Q: What does PBEsol+DMFT give for the point defect W_V in NbVS5 (space group P2_1/m, monoclinic) (1 of 4 replaced)?
A: The maximum long-time d-shell magnetic moment in the paramagnetic phase is 1.115 Bohr magnetons and the maximum instantaneous local moment of a d shell is 2.061 Bohr magnetons.

Task: estimate the PBEsol result for the point defect C_i⁰ in Au2Cu3Zn3 (space group Pmmm, orthorhombic) (periodic cell with 32 atoms).
Answer: mean density of states in a window of roughly ±0.4 eV centred on EF 0.281 states/eV per atom

Q: What does r2SCAN+SOC give for Pd2Se3 (space group R-3c, rhombohedral)?
A: The mean density of states in a window of roughly ±0.4 eV centred on EF is 0.513 states/eV per atom.

As measured, Ba2IrO4 (I4/mmm) has a band gap of 0.11 eV (film, 295 K, optical absorption edge) and an ordered moment of 0.34 μB (for Ir, muon spin rotation).
Task: estimate the HISS result for Ba2IrO4 (space group P4/mmm, tetragonal) (remark: not the ground state).
Answer: calculated widest band gap in the vicinity of the Fermi level 2.516 eV, calculated E_LUMO − E_HOMO 2.516 eV and maximum local spin moment 1.506 Bohr magnetons

Q: What does HSE06 give for the point defect N_i⁰ in Ti2NbZn (space group I4/mmm, tetragonal) (36 atoms per supercell, pure elements as reference) (remark: doubtful: it includes the strain energy of another functional's geometry)?
A: The formation energy is -3.05 eV.

Q: What does LDA give for the point defect N_C⁰ in AgNCO (space group Cmcm, orthorhombic) (32 atoms per supercell, pure elements as reference) (remark: doubtful: it includes the strain energy of another functional's geometry)?
A: The formation energy is 0.30 eV.

Task: estimate the r2SCAN+SOC result for Zr3NbN4 (space group R-3m, rhombohedral).
Answer: mean density of states in a window of roughly ±0.4 eV centred on EF 0.363 states/eV per atom

Q: What does PBEsol give for the point defect V_U⁰ in NaUO4 (space group R-3m, rhombohedral) (24 atoms per supercell, pure elements as reference) (remark: doubtful)?
A: The formation energy is 17.12 eV.

Q: What does r2SCAN give for MnSn4Te5 (space group I4, tetragonal) (remark: not the ground state)?
A: The lattice parameter a is 9.902 Å, the c-axis lattice parameter is 6.357 Å, the mass per unit volume is 6.222 g/cm^3, the average nearest-neighbour interatomic distance is 2.982 Å and the minimum nearest-neighbour distance is 2.876 Å.

Task: estimate the HSE06 result for the (11-20) surface of ZnInAsTe (space group R3m) (6.4 Å film).
Answer: conduction band minimum below the vacuum level 4.08 eV

Task: estimate the mBEEF result for the point defect V_Y⁰ (site 2 of 3) in Y5Zr3N8 (space group R-3m, rhombohedral) (32 atoms per supercell, pure elements as reference) (remark: doubtful: it includes the strain energy of another functional's geometry).
Answer: formation energy 4.21 eV

Q: What does PBEsol give for FeCo4Ni2 (11-20) (space group R3m, rhombohedral) (3.7 Å thick film)?
A: The WF is 4.50 eV.

Task: estimate the PBEsol result for the point defect Al_Cu (site 2 of 2) in CuTa2O6 (space group Immm, orthorhombic) (1 of 4 replaced).
Answer: total spin moment ms of the cell 2 Bohr magnetons and maximum local spin moment 0.476 Bohr magnetons

Q: What does r2SCAN+SOC give for BaCa2Au2 (010) (space group Cmc2_1, orthorhombic) (14.6 Å thick film)?
A: The calculated VBM–CBM gap is 0.00 eV.

Q: What does vdW-DF3-opt1 give for ordered In0.6Al0.4P (space group Cm, monoclinic) (remark: doubtful: it includes the strain energy of another functional's geometry)?
A: The ΔHf is -0.38 eV/atom.

Q: What does PBEsol give for a (010) film of Sc2ZrNiAu2Al3 (about 12 Å thick ({10-10} on the underlying hexagonal axes))?
A: The mean density of states in a window of roughly ±0.2 eV centred on EF is 0.697 states/eV per atom.

Q: What does BEEF-vdW give for CuSn2 (311) (space group Fm-3m, cubic) (9.6 Å thick film) (remark: doubtful: it includes the strain energy of another functional's geometry)?
A: The surface energy per unit area is 0.51 J m-2.

Task: estimate the PBEsol result for ScAuSi (11-20) (space group P-6m2, hexagonal) (6.3 Å thick film).
Answer: WF 4.38 eV

Q: What does HSE06 give for the point defect Al_Nb⁰ (site 2 of 2) in Ti3Nb2Ru6Al (space group Pmm2, orthorhombic) (24 atoms per supercell, pure elements as reference) (remark: doubtful: it includes the strain energy of another functional's geometry)?
A: The formation energy is -1.74 eV.

Task: estimate the HSE06 result for ordered ZnSn0.5Ge0.5As2 (space group I-4, tetragonal).
Answer: V/N 24.1 Å^3/atom

Q: What does r2SCAN give for the point defect V_Zn⁰ (site 1 of 3) in MgZn6O7 (space group Imm2, orthorhombic) (periodic cell with 28 atoms)?
A: The average outward movement of the atoms coordinating the defect site is 0.221 Å and the maximum host-atom displacement is 0.277 Å.

Q: What does r2SCAN+SOC give for As substituting for Pd in MnP-type PdSi (space group Pnma) (1 in 16) (remark: doubtful: it includes the strain energy of another functional's geometry)?
A: The energy of substitution is 3.18 eV.

Task: estimate the r2SCAN+SOC result for the point defect Cl_i⁰ in Cu3AsS4 (space group P-43m, cubic) (periodic cell with 32 atoms).
Answer: mean density of states in a window of roughly ±0.4 eV centred on EF 0.313 states/eV per atom

Q: What does PBEsol give for the (110) surface of AlY (space group Pm-3m) (15.1 Å film)?
A: The average nearest-neighbour interatomic distance is 3.075 Å, the geometric slab thickness excluding atomic radii is 13.00 Å and the minimum nearest-neighbour distance is 3.059 Å.

Q: What does PET-OMat-S (machine-learned potential) give for Ta5Rh4Pd (space group P4/mmm, tetragonal)?
A: The elastic stiffness c44 is 101.7 GPa, the isotropic Poisson ratio (VRH) is 0.362, the longitudinal acoustic velocity (polycrystalline average) is 4.567 km/s, the aggregate shear-wave velocity VS is 2.123 km/s and the ΘD (elastic) is 282.4 K.

Q: What does r2SCAN give for the point defect H_i⁰ in ordered Ga0.5Al0.5P0.25As0.75 (space group Pmm2, orthorhombic) (periodic cell with 32 atoms)?
A: The maximum host-atom displacement is 0.539 Å.

Task: estimate the PBEsol+DMFT result for the point defect In_Sn⁰ in Rh6In3B2Sn2 (space group P-62m, hexagonal) (periodic cell with 26 atoms).
Answer: maximum long-time d-shell magnetic moment in the paramagnetic phase 0.029 Bohr magnetons and maximum instantaneous local moment of a d shell 1.192 Bohr magnetons

Task: estimate the HSE06+D3(BJ) result for a 2D slab of V2S (space group P4/nmm, tetragonal) (1L).
Answer: mean density of states in a window of roughly ±0.2 eV centred on EF 0.562 states/eV per atom

Q: What does PBEsol give for VSn2 (space group P6_422, hexagonal)?
A: The lattice parameter a is 5.216 Å, the c-axis lattice parameter is 7.288 Å, the mass per unit volume is 8.366 g/cm^3, the average nearest-neighbour interatomic distance is 2.851 Å and the minimum nearest-neighbour distance is 2.851 Å.

Q: What does r2SCAN+rVV10 give for a sheet of CrPO5 (space group P4/n) (2 layers)?
A: The IP is 7.65 eV.

Q: What does HSE06 give for the point defect Pb_In (site 2 of 2) in In2Al4N5As (space group P3m1, trigonal) (1 of 8 replaced) (remark: doubtful)?
A: The total spin moment ms of the cell is 0.500 Bohr magnetons and the maximum local spin moment is 0.160 Bohr magnetons.

Q: What does r2SCAN give for the (100) surface of CaPt2GaSi (space group P4/nmm) (6.2 Å film)?
A: The average nearest-neighbour interatomic distance is 2.552 Å, the geometric slab thickness excluding atomic radii is 4.488 Å and the minimum nearest-neighbour distance is 2.346 Å.